DFT results

Q: What does r²SCAN give for As2 Ga2 In1 Sb1(11-20) (P3m1) (6.4 Å thick film)?
A: The ionisation energy is 5.13 eV.

Task: estimate the GGA-PBE result for C1 Si1(10-10) (P63/mmc) (4.9 Å thick film).
Answer: ionisation energy 5.81 eV
When C1 Si1 (phase not stated) is measured, the ionisation energy is 6.46 eV (p-type; sum of electron affinity and band gap).

Task: estimate the PBE+D3(BJ) result for a sheet of BiTeCl (P63mc) (3 layers) (remark: doubtful).
Answer: ionisation energy 6.85 eV

Q: What does HSE06@PBE give for ordered Sn0.5Ge0.5O2(100) (I-4m2) (7.8 Å thick film)?
A: The ionisation energy is 8.10 eV.

Task: estimate the LDA result for Al2 As2 Ga1 N1(100) (Imm2) (7.6 Å thick film).
Answer: ionisation energy 5.29 eV

Q: What does HSE06@PBE give for the (010) surface of CsO (Immm) (6.4 Å film)?
A: The ionisation energy is 3.57 eV.

Task: estimate the HSE06@PBE result for a 2D sheet of ordered MoSe0.5S1.5 (Cm) (number of layers: 2) (remark: doubtful).
Answer: ionisation energy 5.46 eV

Task: estimate the HSE result for a 2D sheet of Bi1 Ge1 Sb1 Te4 (R3m) (layer number N = 1) (remark: doubtful).
Answer: ionisation energy 4.67 eV

Task: estimate the rVV10 result for a 2D sheet of Sb2 Sn1 Te4 (R-3m) (layer number N = 1).
Answer: ionisation energy 5.11 eV

Q: What does PBE+D3 give for Cd2 S2 Se1 Zn1(010) (Imm2) (18.2 Å thick film)?
A: The ionisation energy is 5.69 eV.

Q: What does HSE06@PBE give for fergusonite YNbO4(110) (14.4 Å thick film)?
A: The ionisation energy is 6.66 eV.

Task: estimate the r²SCAN result for chalcopyrite ZnSiP2(110) (I-42d) (3.8 Å thick film).
Answer: ionisation energy 6.05 eV

Task: estimate the LDA result for zincblende HfC(110) (10.7 Å thick film).
Answer: ionisation energy 3.49 eV

Q: What does r²SCAN+rVV10 give for F3 Mg1 Na1(001) (Pnma) (8.0 Å thick film)?
A: The ionisation energy is 8.41 eV.

Task: estimate the LDA result for a 2D sheet of ordered Sn0.75Si0.25S2 (C2/m) (layer number N = 1).
Answer: ionisation energy 6.76 eV

Q: What does LAK give for the (010) surface of Mg5ZnO6 (Cmmm) (12.7 Å film)?
A: The ionisation energy is 4.59 eV.

Q: What does GGA-PBEsol give for ordered Ga0.5Al0.5Sb(11-20) (P3m1) (8.8 Å thick film)?
A: The ionisation energy is 4.96 eV.

Q: What does GGA-PBE give for the (110) surface of CsCl-type CsI (Pm-3m) (6.6 Å film)?
A: The ionisation energy is 5.02 eV.
In experiments on CsI (Pm-3m), the ionisation energy is 6.4 eV (photoemission threshold).

Task: estimate the PBE0@PBE result for Al4 F3 N3(100) (C2) (12.2 Å thick film).
Answer: ionisation energy 6.11 eV

Task: estimate the r²SCAN result for the (100) surface of Al2O3 (Pbcn) (14.2 Å film).
Answer: ionisation energy 6.41 eV

Task: estimate the HSE result for delafossite LaCuO2(11-20) (5.7 Å thick film).
Answer: ionisation energy 4.33 eV

Task: estimate the HSE result for Ca1 H2(110) (Fm-3m) (11.4 Å thick film).
Answer: ionisation energy 3.44 eV

Q: What does PBE+D3(BJ) give for a 2D sheet of Pt1 S4 Sn1 (P2/m) (number of layers: 2)?
A: The ionisation energy is 6.09 eV.

Q: What does HSE06@PBE give for a (0001)-oriented surface of lonsdaleite (C) (18.7 Å layer with hydrogen surface passivation)?
A: The ionisation energy is 3.62 eV.

Q: What does rev-vdW-DF2 give for a 2D sheet of alpha-GeSe (number of layers: 4)?
A: The ionisation energy is 4.72 eV.
Experimentally, GeSe (orthorhombic layered, Pnma) has an ionisation energy of 5.48 eV (XPS).

Task: estimate the HSE06@PBE result for rutile GeO2(110) (P42/mnm) (9.4 Å thick film).
Answer: ionisation energy 9.02 eV

Q: What does PBE0@PBE give for a 2D sheet of Pb1 Se1 (Cmcm) (number of layers: 3)?
A: The ionisation energy is 5.13 eV.

Task: estimate the PW91 result for a 2D sheet of Hf1 S4 Sn1 (C2/m) (layer number N = 1).
Answer: ionisation energy 6.59 eV

Task: estimate the HSEsol result for a 2D sheet of ordered SnS1.5Se0.5 (Pm) (number of layers: 2) (remark: doubtful).
Answer: ionisation energy 6.71 eV

Q: What does HSE06@PBE give for Al1 O2 Rb1(010) (Pna21) (4.0 Å thick film)?
A: The ionisation energy is 5.49 eV.

Q: What does LDA give for a 2D sheet of S1 Sb2 Se1 Te1 (P2/m) (layer number N = 1)?
A: The ionisation energy is 5.68 eV.

Task: estimate the HSE06@PBE result for the (11-20) surface of AlBP2 (P3m1) (10.5 Å film).
Answer: ionisation energy 5.22 eV